Crystal; Symmetry; Case; Theory; Remark; Result
BBaNO(11-20) surface; R-3c; -; r²SCAN; the crystal distorts in a learned potential; "E_vac − E_VBM (semilocal DFT) 1.77 eV; electron affinity at the semilocal level -1.40 eV"
rhombohedral CuLaO3; -; -; r²SCAN; -; "largest site-resolved magnetic moment 0.71 Bohr magnetons; magnetic polarization J 0.00 T; energy of the lowest non-ferromagnetic order relative to the ferromagnetic state -90 meV per magnetic atom"
As7FNd8O31Po; P1; -; HSE06; 4f levels left out; calculated E_g 5.3 eV
Mn3FeCo4Sb2; R-3m; -; r²SCAN; -; "largest site-resolved magnetic moment 3.48 Bohr magnetons; magnetic polarization J 1.35 T; absolute value of the spin polarization at E_F 100 %; energy of the lowest non-ferromagnetic order relative to the ferromagnetic state 43 meV per magnetic atom"
Pt3In3Ge4; Im-3m; -; a learned potential, on a structure that the potential relaxed and DFT didn't; -; "equilibrium volume V_0 from ML force field relaxation only (no DFT relaxation) 18.46 Å3/atom; MLIP formation energy (MLIP-relaxed structure, no DFT relaxation) -0.375 eV atom⁻¹; ΔE_MLIP vs. competing phases (MLIP-relaxed, not DFT-relaxed) 11 meV per atom"
Y3Zr3AuBi2; P-62m; -; r²SCAN; the magnetic order is undecided; "largest site-resolved magnetic moment 0.25 Bohr magnetons; magnetic polarization J 0.00 T; absolute value of the spin polarization at E_F 0.00 %; energy of the lowest non-ferromagnetic order relative to the ferromagnetic state -3 meV per magnetic atom"
ZrBi2; Pnma; -; r2SCAN+rVV10; -; cell volume per atom 27 Å3/atom
ordered CoGe0.5Si0.5; P21; -; r²SCAN; -; bulk elastic modulus 209 GPa
B2CsIr2; I4/mmm; -; r2SCAN+rVV10; -; cell volume per atom 18 Å3/atom
SnF3; R-3; -; HSE06; -; "calculated E_g (direct) 4.74 eV; calculated band gap with SOC 4.47 eV"
NiO6Rh2; P42/mnm; v_O[0] defect; r²SCAN; -; net moment change per monovacancy (ΔM_vac) 1.79 Bohr magnetons
Fe5Ga2Si(114) surface; I4/mmm; -; r²SCAN; -; WF 4.7 eV
Ta4O5; Cmmm; -; r²SCAN; -; calculated E_g 0.0 eV
Ni3Y5; Cmcm; -; r²SCAN; -; cell volume per atom 24 Å3/atom
CuO3Pt2; P2/m; -; r²SCAN; -; "G-modulus 43 GPa; E-modulus 120 GPa"
Ag2S3Ti; Cmce; Cl_S defect; a hydrogen-like model (on r2SCAN+rVV10's band mass); a hydrogen-like estimate; "dopant donor ionization energy E_C − E_D 0.01 eV; depth of the defect's deepest level from the nearer band edge 0.01 eV"
I2In2Pb3Te3; Cmcm; -; r²SCAN; -; calculated E_g (direct) 0.76 eV
Be4O5Sr; Pnna; -; r²SCAN; -; "ρ 3.70 g cm⁻³; decomposition energy ΔE_d (compound minus competing phases) 135 meV per atom; cohesive energy of the solid 5.97 eV atom⁻¹"
Cs4Se3Zn; P21/m; -; r2SCAN+rVV10; -; cell volume per atom 41 Å3/atom
C6Hf6Sn4Ta3(0001) surface; R-3m; -; r²SCAN; -; γ_surf 0.6 J/m2
LiLuO2(10-14) surface; R-3m; -; r²SCAN; -; γ_surf 0.9 J/m2
Hf2KN4Pa; R3m; -; r²SCAN; -; heat of formation -1.6 eV atom⁻¹
Be2CuGaTe4; I-42m; -; HSE06; -; calculated E_g (direct) 2.34 eV
Mg3V2O8; P4332; ion: Cu, by: interstitial, directions: 1; a learned potential (on structures that it relaxed and DFT didn't); -; MLFF-predicted migration energy E_m of Cu_i along the easiest route 2.29 eV
zirconium(II) chloride; P63/mmc; -; HSE06+D3; -; "calculated E_g (direct) 2.11 eV; calculated band gap with SOC 1.31 eV; ρ 4.40 g cm⁻³; decomposition energy ΔE_d (compound minus competing phases) -110 meV per atom"
C12Sc3V11; R-3; pH: 7; a Pourbaix diagram (r2SCAN, with tabulated energies of ions and oxides); -; "Gibbs free energy relative to the stable Pourbaix phases at 0 V and pH 7 1.23 eV atom⁻¹; fraction of non-O, non-H atoms dissolved or released as gas at pH 7 and 0 V 46 %; volume of O-bearing solid corrosion products normalized to the volume of material consumed (pH 7, 0 V) 1.4"
LiPbPt(331) surface; F-43m; -; r2SCAN+rVV10; -; γ_surf 0.9 J/m2
PdY(102) surface; Pnma; -; r²SCAN; -; γ_surf 1.2 J/m2
S7Sc37Si30; Cmm2; -; r²SCAN; -; magnetic moment 0.0 Bohr magnetons per atom
As8Ba12Mg2Te4Zr; P2; -; r2SCAN+rVV10; -; "ρ 4.93 g cm⁻³; decomposition energy ΔE_d (compound minus competing phases) 38 meV per atom; cohesive energy of the solid 4.14 eV atom⁻¹"
Cu2MgSiSe3S; Pmn21; -; r2SCAN+rVV10; -; heat of formation -0.7 eV atom⁻¹
InN35Si14Ta8W6; P-6; -; PBEsol; -; "ρ 7.61 g cm⁻³; decomposition energy ΔE_d (compound minus competing phases) 34 meV per atom; N(E_F) 0.02 per eV per atom"